In experiments on ZrB2 (P6/mmm), the formation enthalpy is -322.6 kJ/mol (single crystal, 298.15 K, recommended value). Calculations on AlB2-type zirconium boride (P6/mmm, hexagonal) with PBE yield an E_f of -1.02 eV/atom.
With RPBE, we obtain for skutterudite CeFe₄P₁₂ an E_f of -0.59 eV/atom.
As measured, SrSe (Fm-3m) has a formation enthalpy of -385.8 kJ/mol (298 K). With PBE+D3, we obtain for rock-salt strontium monoselenide an E_f of -2.12 eV/atom.
Experimentally, KI (Fm-3m) has a formation enthalpy of -327.9 kJ/mol (298 K). Calculations on KI (potassium iodide) (Fm3̄m, cubic) with HSEsol yield an E_f of -1.62 eV/atom.
Calculations on CuSe3Br (Pmna) with r2SCANh yield an E_f of -0.22 eV/atom.
Experimentally, CoP3 (Im-3) has a formation enthalpy of -64 kcal/mol (298 K). Calculations on CoP3 (Im-3) with vdW-DF2 yield an E_f of -0.33 eV/atom.
In experiments on ThSi (Pnma), the formation enthalpy is -126 kJ/mol (298 K). With PET-OMATPES (a learned potential that was trained on r2SCAN), at its own relaxed structure and not DFT's, we obtain for FeB-type thorium monosilicide an E_f of -0.73 eV/atom.
In the lab, PbB4O7 (Pmn21) shows a formation enthalpy of -2858 kJ/mol (298 K). Calculations on PbB₄O₇ (lead tetraborate) (Pmn2₁, orthorhombic) with r2SCAN+D4 yield an E_f of -2.46 eV/atom.
In experiments on Fe2(SeO3)3 (phase not stated), the formation enthalpy is -1706.2 kJ/mol (298 K). With vdW-DF3-opt2, we obtain for Fe₂(SeO₃)₃ (iron(III) selenite) (P6₃/m, hexagonal) an E_f of -1.01 eV/atom.
With HSE06+D3, we obtain for BaEr₂ZnO₅ (barium erbium zinc oxide) (Pnma, orthorhombic) an E_f of -3.15 eV/atom.
Measurements on CaAl4O7 (C2/c) find a formation enthalpy of -3999.1 kJ/mol (298 K). Calculations on grossite (monocalcium dialuminate) with PET-OMat (a learned potential that was trained on PBE), at its own relaxed structure and not DFT's yield an E_f of -3.06 eV/atom.
As measured, AuSe (C2/m) has a formation enthalpy of -1.9 kcal/mol (α, 298 K). With PBE, we obtain for AuSe (gold monoselenide) (C2/m, monoclinic) an E_f of -0.12 eV/atom.
With HSE06+D3, we obtain for perite PbBiO₂Cl an E_f of -1.32 eV/atom.
Experiment gives Ti5Ge3 (P63/mcm) a formation enthalpy of -558 kJ/mol (give or take 0.052, by the third law with an estimated entropy, at 298 K, by Knudsen effusion mass spectrometry). With BEEF-vdW, with its ensemble's spread, we obtain for Ti₅Ge₃ (titanium germanide) (P6₃/mcm, hexagonal) an E_f of -0.66 eV/atom.
Experiment gives FeWO4 (P2/c) a formation enthalpy of -276 kcal/mol (298 K). With rVV10, we obtain for wolframite-type ferrous tungstate an E_f of -1.97 eV/atom.
Calculations on Pr₂Te₄O₁₁ (C2/c, monoclinic) with RPBE yield an E_f of -1.63 eV/atom.